compound, symmetry, system, functional, remark, result, experiment
ScInO₃, R3c, -, RPBE, -, formation enthalpy -2.48 eV atom⁻¹, -
Ba2AlTaO6, Fm-3m, started as Fm-3m, RPBE, -, ν (Hill average) 0.240; aggregate compressional wave velocity VP 6.146 km s⁻¹; transverse acoustic velocity vT in polycrystalline form 3.595 km s⁻¹; elastic Debye temperature θD 501.5 K, -
Pb₂NbTiO₆, Pmm2, -, GGA-PBE, -, D_calc 8.228 g/cm^3; nearest-neighbor distance averaged over all atoms 2.115 Å; unit-cell edge length a 4.037 Å; length of lattice vector b 8.072 Å; unit-cell parameter c 4.033 Å; mean distance d_avg of the 6 nearest atoms from the Nb site 2.022 Å, -
TaMo₃Se₈, Imm2, "(010) biaxial strain, ε = +0.5%", GFN1-xTB (tight binding), -, mean density of states in a window of roughly ±0.4 eV centred on EF 0.310 states/eV per atom; elastic strain energy 0.516 meV/atom; mean biaxial stress (tension positive) 0.812 GPa, -
Nb₃Ga, Pm3̄m, -, GGA-PBE, -, V/N 17.5 Å³/atom, Nb3Ga (Pm-3n): volume = 17.21 Å³/atom (diffraction)
Fe₂CoNiB₄, Pm, under +3.6% shear between [100] and [010], GGA-PBEsol, -, mean density of states in a window of roughly ±0.2 eV centred on EF 0.527 states/eV per atom; DOS spin polarization near EF -59.36 %; largest local magnetic moment (spin contribution) 0.710 Bohr magnetons; elastic strain energy 6.406 meV/atom; shear component of the stress tensor 7.408 GPa, -
LiYTa, P63/mmc, -, PET-OMat-S (machine-learned potential), without LO-TO splitting, highest phonon wavenumber at q = 0 (without LO–TO splitting) 395 1/cm, -
Al₂GaNP₂, P3m1, under 4.5 GPa pressure, PET-OMAD-S+D3(BJ) (machine-learned potential), -, frequency of the lowest Γ-point optical mode (negative values denote imaginary frequencies) 69.76 1/cm, -